Computed values

rhombohedral SnPbSeTe [R3m]
functional: DFT-LDA
volume: 28.7 Å³ per atom

orthorhombic Ba3B2As4 [P212121]
functional: HSE06@PBE
computed band gap: 1.93 eV

tetragonal tin zinc telluride (Sn4ZnTe5) [I4/mmm]
functional: GGA-PBEsol
density of states within about 0.2 eV of the Fermi level: 0.175 states/eV per atom

NiCu3 [Cmme]
functional: GGA-PBEsol
net moment: 0.06 μB per atom

orthorhombic tantalum tungsten germanide (TaWGe4) [Cmmm]
functional: GGA-PBEsol
density: 11.78 g/cm³
mean distance to the nearest neighbour: 2.714 Å
lattice constant a: 4.717 Å
lattice constant b: 8.303 Å
lattice constant c: 4.717 Å
mean distance from the Ge site to its 10 nearest neighbours: 2.744 Å

cubic barium titanium niobium oxide (Ba2TiNbO6) [Fm-3m]
functional: GGA-PBEsol
density of states within about 0.2 eV of the Fermi level: 0.216 states/eV per atom

RuIr [R-3m], on the lattice of RuNi
functional: GGA-PBEsol
mean distance to the nearest neighbour: 2.557 Å
mean distance from the Ir site to its 12 nearest neighbours: 2.572 Å

HfZrS2Se2 [P-3m1], -1% biaxial strain in the (0001) plane
functional: HSEsol
remark: doubtful: the step to a band edge, which was taken from another method's bands, may not hold here
computed band gap: 0.45 eV

monoclinic ordered In0.75Ga0.25N [Pm]
functional: r2SCAN+SOC
transverse speed of sound in a polycrystal: 3.118 km/s
elastic Debye temperature: 426.2 K

inverse perovskite LiBaF3, [110], [001] shear strain component = +1.5%
functional: GGA-PBEsol
lowest optical phonon at the zone centre (negative if imaginary): 122.8 cm⁻¹
mean electronic relative permittivity: 2.683
long-wavelength refractive index (mean over directions): 1.638
experiment: unstrained LiBaF3 (Pm-3m): refractive index 1.544 (powder, at 589 nm, grain immersion)

HfTiCN [P3m1]
functional: GGA-PBE
lowest optical phonon at the zone centre (negative if imaginary): 188.3 cm⁻¹

BiSbS3, sheet
functional: HSE
remark: doubtful
ionization potential: 6.40 eV

tetragonal ScSnSe2I [I-4m2]
functional: GGA-PBE
bulk modulus: 37 GPa

ordered SnS0.5Se0.5, sheet, uniaxially strained by +2.4% along a shortest lattice vector
functional: PET-OMAD-S (machine-learned potential)
remark: without LO-TO splitting
top optical phonon: 267 cm⁻¹

tetragonal strontium bismuth tantalum oxide (Sr2BiTaO6) [P4/mmm], at 12 GPa
functional: GGA-PBE
volume: 14.4 Å³ per atom

trigonal InGa2SbAs2 [P3m1]
functional: r²SCAN
remark: doubtful
elastic constant C13: 29.68 GPa
elastic constant C33: 121.7 GPa
elastic constant C44: 31.61 GPa

trigonal ordered SnS1.75Se0.25 [P3m1]
functional: r2SCAN+D3(BJ)
volume: 23.4 Å³ per atom

cubic nickel silicide (Ni2Si) [Fm-3m]
functional: DFT-LDA
volume: 11.8 Å³ per atom
experiment: Ni2Si (P63/mmc): volume 10.22 Å³/atom (diffraction)

tetragonal barium lead hafnium oxide (Ba2PbHf3O9) [P4/mmm], +1.5% equibiaxial strain in (110), other strain components zero
functional: GGA-PBE
energy relative to the unstrained cell: 7.153 meV/atom
mean in-plane stress, positive in tension: 5.348 GPa

cubic ordered CuI0.25Cl0.75 [P-43m], (111)-plane biaxial strain: -3%
functional: PBE0
remark: doubtful: the pseudopotential, basis or grid may have caused an error
computed band gap: 2.36 eV

orthorhombic TiGe2O6 [C222]
functional: r²SCAN
remark: doubtful
mean electron mass: 2.36 electron masses

AgNiPBr [R3m]
functional: GGA-PBEsol
remark: without LO-TO splitting
top optical phonon: 426 cm⁻¹

TiSiO4 [Cmmm]
functional: r2SCAN0
computed band gap: 3.75 eV

B1 YN, (001)-plane biaxial strain: +1.6%
functional: r²SCAN
density: 5.687 g/cm³
mean distance to the nearest neighbour: 2.428 Å
shortest distance from N to its first shell of neighbours: 2.428 Å
longest distance from N to its first shell of neighbours: 2.487 Å
strain normal to the (001) plane: -0.805 %
experiment: unstrained YN (cubic, Fm-3m): density 5.9 g/cm³ (theoretical (fully dense) density)

ordered Hf0.5Zr0.5Si0.5Ge0.5Te4, sheet, uniaxially strained by +2% along a shortest lattice vector
functional: HSE06@PBE
ionization potential: 5.11 eV

RbAlPBr [Cc]
functional: GGA-PBEsol
remark: doubtful
hole mass (harmonic mean over directions): 2.067 m_e

trigonal hafnium tin oxide (Hf2SnO6) [P-3m1]
functional: GGA-PBE
computed smallest direct gap: 3.198 eV

hexagonal strontium titanium oxide (SrTiO3) [P63/mmc], +3.6% equibiaxial strain in (0001), other strain components zero
functional: r2SCAN+D3(BJ)
mean electron mass: 0.73 electron masses
experiment: SrTiO3 (phase not stated): electron mass 5.1 m_e (7.5e+19 carriers per cm³, 4.2 K, density-of-states, all ellipsoids, n-type hydrogen-reduced, magnetic susceptibility)

trigonal ordered In0.5Ga0.5Sb [P3m1], ε_[1-100] = -2%, uniaxial
functional: PET-MAD-S 1.6+D3(BJ) (machine-learned potential)
energy relative to the unstrained cell: 2.579 meV/atom
uniaxial stress, positive in tension: -1.304 GPa

rhombohedral IrCu6Al intermetallic [R-3m]
functional: DFT-LDA
density of states within about 0.2 eV of the Fermi level: 0.497 states/eV per atom

orthorhombic niobium titanium oxide (Nb3TiO8) [Cmmm], ε_[010] = -4.5%, uniaxial
functional: GGA-PBE
lattice constant a: 6.778 Å
lattice constant b: 6.598 Å
lattice constant c: 6.132 Å
density: 5.505 g/cm³
mean distance to the nearest neighbour: 1.993 Å
shortest distance from Ti to its first shell of neighbours: 1.916 Å

ScAlN2 [P3m1], at 16 GPa
functional: PW91
computed smallest direct gap: 2.185 eV